{"compound": "YGa3Al2", "space_group": "P-3m1, trigonal", "system": "(11-20) surface, film 6.8 angstroms in thickness", "method": "r2SCAN", "calculated band gap [eV]": 0.00}
{"compound": "Ag3Cu2Al3", "space_group": "R3m, rhombohedral", "system": "(11-20) surface, film 4.2 angstroms in thickness", "method": "HSE06", "calculated band gap [eV]": 0.00}
{"compound": "WAgCu", "space_group": "I4mm", "system": "(100) surface, 10.9 Å film", "method": "HSE06", "calculated band gap [eV]": 0.00}
{"compound": "HfZrBi", "space_group": "I4mm, tetragonal", "system": "(110) surface, film 5.3 angstroms in thickness", "method": "HISS", "calculated band gap [eV]": 0.00}
{"compound": "MgLa2Y", "space_group": "P4mm, tetragonal", "method": "HSE06", "calculated band gap [eV]": 0.00}
{"compound": "ordered Ca3Ga0.5Al0.5", "space_group": "I4/mmm, tetragonal", "system": "(100) surface, film 13.1 angstroms in thickness", "method": "r2SCAN", "calculated band gap [eV]": 0.00}
{"compound": "Sc3CoZn2", "space_group": "P4/mmm, tetragonal", "system": "(110) surface, film 6.8 angstroms in thickness", "method": "HISS", "calculated band gap [eV]": 0.00}
{"compound": "TaNbVW", "space_group": "F-43m", "system": "(110) surface, 4.5 Å film", "method": "HSE06", "calculated band gap [eV]": 0.00}
{"compound": "HfTi4N5", "space_group": "I4/mmm", "method": "PBEsol", "calculated band gap [eV]": 0.00}
{"compound": "TiPt2Al4", "space_group": "R-3m, rhombohedral", "system": "(11-20) surface, film 10.7 angstroms in thickness", "method": "MVS", "calculated band gap [eV]": 0.00}
{"compound": "Sn2O3", "space_group": "R-3, rhombohedral", "method": "HSE06", "calculated band gap [eV]": 3.17}
{"compound": "Fe4Rh5Cu", "space_group": "P4/mmm, tetragonal", "system": "(101) surface, film 5.8 angstroms in thickness", "method": "HSE06", "calculated band gap [eV]": 0.00}
{"compound": "L12 TiIr3", "system": "(111) surface, film 6.6 angstroms in thickness", "method": "HSE06", "calculated band gap [eV]": 0.00}
{"compound": "LaRhNiSnAs", "space_group": "P4/nmm", "method": "HSE06", "calculated band gap [eV]": 0.00}
{"compound": "Hg2As3Br", "space_group": "C2/c, monoclinic", "system": "(110) surface, film 12.1 angstroms in thickness", "method": "HISS", "calculated band gap [eV]": 1.84}
{"compound": "ordered Cs0.25Rb0.25Li0.5Br", "space_group": "Imm2, orthorhombic", "method": "HSE06", "calculated band gap [eV]": 5.36}
{"compound": "PdAu3In2", "space_group": "C2/m, monoclinic", "system": "(100) surface, film 12.0 angstroms in thickness", "method": "HSE06", "calculated band gap [eV]": 0.00}
{"compound": "TaPt5", "space_group": "Cmmm", "method": "EV93", "calculated band gap [eV]": 0.00}
{"compound": "PdTl2BrCl5", "space_group": "I4mm, tetragonal", "method": "HSE12", "calculated band gap [eV]": 2.29}
{"compound": "CsSrBr3", "space_group": "R3c, rhombohedral", "method": "HSE06", "calculated band gap [eV]": 5.73}
{"compound": "PbSbO2I", "space_group": "P21/m", "system": "(010) surface, 10.6 Å film", "method": "HSEsol", "calculated band gap [eV]": 3.11, "lab value": "bulk PbSbO2I (alloy, I4/mmm): band gap 2.48 eV (UV/Vis diffuse reflectance)"}
{"compound": "Cs2BeO2", "space_group": "C2/m", "system": "(010) surface, 5.9 Å film", "method": "PBEsol", "calculated band gap [eV]": 1.97}
{"compound": "WTi3C4", "space_group": "I4/mmm, tetragonal", "system": "(100) surface, film 10.7 angstroms in thickness", "method": "HSE06", "calculated band gap [eV]": 0.00}
{"compound": "Rb2CdZn2O4", "space_group": "C2/m, monoclinic", "method": "N12-SX", "calculated band gap [eV]": 2.56}
{"compound": "W4SnS10", "space_group": "Cm, monoclinic", "system": "sheet, 1 ML", "method": "r2SCAN+D3(BJ)", "calculated band gap [eV]": 0.17}
{"compound": "NbV5W4", "space_group": "P4/mmm, tetragonal", "method": "HSE06", "calculated band gap [eV]": 0.00}
{"compound": "Ba2RhNi", "space_group": "R3m", "system": "(11-20) surface, 8.5 Å film", "method": "r2SCAN", "calculated band gap [eV]": 0.00}
{"compound": "Cd2SPo", "space_group": "I-42d", "method": "r2SCAN", "calculated band gap [eV]": 0.42}
{"compound": "La2Pd2Pt2AgGa3", "space_group": "I212121, orthorhombic", "method": "HISS", "calculated band gap [eV]": 0.00}
{"compound": "MgZrNi2Bi2", "space_group": "I-42d, tetragonal", "system": "(110) surface, film 10.9 angstroms in thickness", "method": "LDA", "calculated band gap [eV]": 0.00}
{"compound": "Au2Ga2Sb", "space_group": "P63/mmc, hexagonal", "system": "(0001) surface, film 12.8 angstroms in thickness", "method": "HSE06", "calculated band gap [eV]": 0.00}
{"compound": "CdSn2S3", "space_group": "Imm2, orthorhombic", "method": "HSE06", "remark": "doubtful", "calculated band gap [eV]": 0.54}